DFT results

Calculations on rutile tin dioxide (P4₂/mnm) (+1.6% uniaxial strain along [001]) with optB88-vdW (remark: without LO-TO splitting) yield a highest zone-center phonon frequency of 697 cm⁻¹. Experiment gives unstrained SnO2 (rutile, P42/mnm) a highest zone-centre phonon of 776 cm⁻¹ (B2g Raman). Calculations on tungsten disilicide (P6/mmm) with DFT-r2SCAN yield a volume of 13.7 Å³ per atom. Measurements on WSi2 (I4/mmm) find a volume of 13.48 Å³/atom (diffraction). Calculations on corundum V2O3 (R-3c) with DFT-PBEsol yield a lattice constant a of 4.781 Å, a lattice constant c of 14.24 Å, a density of 5.297 g/cm³, a mean distance to the nearest neighbour of 1.949 Å, a shortest distance from O to its first shell of neighbours of 1.949 Å and a longest distance from O to its first shell of neighbours of 2.015 Å. In experiments on it, a = 4.952, c = 14.002 Å (diffraction at ambient pressure) and the density is 4.95 g/cm³ (corundum type). Calculations on zinc oxide (P6₃mc) with DFT-PBE (remark: doubtful) yield a mean electronic relative permittivity of 5.774 and a long-wavelength refractive index (mean over directions) of 2.403. When ZnO (hexagonal) is measured, the refractive index is 2.01 (powder, pigment). When ZnO (wurtzite, P63mc) is measured, the electronic permittivity is 4. With DFT-r2SCAN, we obtain for cubic Ag2O (Pn-3m) a calculated smallest direct gap of 0.239 eV. As measured, it has a band gap of 1.2 eV (300 K). Calculations on NiMn (P4/mmm) (+1.5% uniaxial strain along [001], other dimensions held) with DFT-PBEsol yield a net magnetic moment of 0.00 μB per atom. With PET-OMat-S (machine-learned potential), we obtain for ordered Ta₀.₅Nb₀.₅N (Imm2) (+2.4% biaxial strain in the (001) plane, other dimensions held) an energy relative to the unstrained cell of 31.33 meV/atom and a mean in-plane stress, positive in tension of 17.89 GPa. With DFT-PBEsol, we obtain for Sn₂Re₂SeTe₇ (P3m1) (remark: doubtful) a largest spin moment on one atom of 0.001 μB. Calculations on Ag₂CoSnO₄ (C2/m) (spins alternating (010) planes) with DFT (LDA) yield a largest spin moment on one atom of 2.582 μB. Calculations on vanadium nitride (I4/mmm) (on the lattice of CrN) with HSEsol yield a calculated band gap of 0.00 eV. Experimentally, unstrained VN (NaCl type, Fm-3m) has a band gap of 0 eV (a metal, no gap). Calculations on InSbSeTe₂ (R3m) with PET-OMat-S+D3(BJ) (machine-learned potential) yield a formation energy of -0.27 eV per atom. With GW (G0W0@PBE), we obtain for lanthanum yttrium sulfide (P3m1) a calculated smallest direct gap of 3.076 eV. Measurements on LaYS3 (P21/m) find a band gap of 2.0 eV (at an unstated temperature). Calculations on Mg₂TiGeO₆ (R3) (-1.6% biaxial strain in the (10-10) plane) with rigid-ion Morse (force field) yield an energy relative to the unstrained cell of 5.566 meV/atom and a mean in-plane stress, positive in tension of -5.557 GPa. With revTPSS, we obtain for YBi2O4Cl (P4/mmm) a hole mass (harmonic mean over directions) of 0.954 m_e. Calculations on ordered In₀.₅Ga₀.₅S (P-6m2) (-1% biaxial strain in the (0001) plane) with PBE+rVV10L yield a mean electron effective mass of 0.17 electron masses. Calculations on manganese silicon nitride (Pna2₁) (no spin) with DFT-r2SCAN yield a volume of 9.6 Å³ per atom. Measurements on MnSiN2 (Pna21) find a volume of 10.89 Å³/atom (diffraction). Calculations on chalcopyrite CuGaSe2 (I-42d) (+0.8% biaxial strain in the (001) plane) with DFT-PBEsol (remark: without LO-TO splitting) yield a highest zone-center phonon frequency of 240 cm⁻¹. Experimentally, unstrained CuGaSe2 (chalcopyrite, I-42d) has a highest zone-centre phonon of 273 cm⁻¹ (single crystal, E mode, Raman). Calculations on In₂GaAlS₆ (P-6m2) (at 1 GPa) with GLLB-SC yield a calculated band gap of 1.42 eV. With DFT-PBEsol, we obtain for LuNbC₂ (R-3m) a volume of 12.3 Å³ per atom. With DFT-PBE, we obtain for ordered PtGe₀.₂₅Si₀.₇₅ (Pm) (+1.2% biaxial strain in the (100) plane) a longest distance from Pt to its first shell of neighbours of 3.075 Å and a strain normal to the (100) plane of -1.147 %. With PET-MAD-S 1.6 (machine-learned potential), we obtain for Cd₇Si (P4/mmm) a volume of 20.8 Å³ per atom. With DFT-r2SCAN, we obtain for MnFeNi₂ (Pmmm) (remark: doubtful: it includes the strain energy of another functional's geometry) a formation energy of -0.07 eV per atom. Calculations on hexagonal-diamond Ge (P63/mmc) with Tersoff (force field) yield a volume of 22.6 Å³ per atom. Experimentally, Ge (Fd-3m) has a volume of 22.63 Å³/atom (diffraction). With r²SCAN+D3(BJ), we obtain for sodium bismuth sulfide (R-3m) (+0.8% biaxial strain in the (0001) plane) an energy relative to the unstrained cell of 0.856 meV/atom and a mean in-plane stress, positive in tension of 0.818 GPa.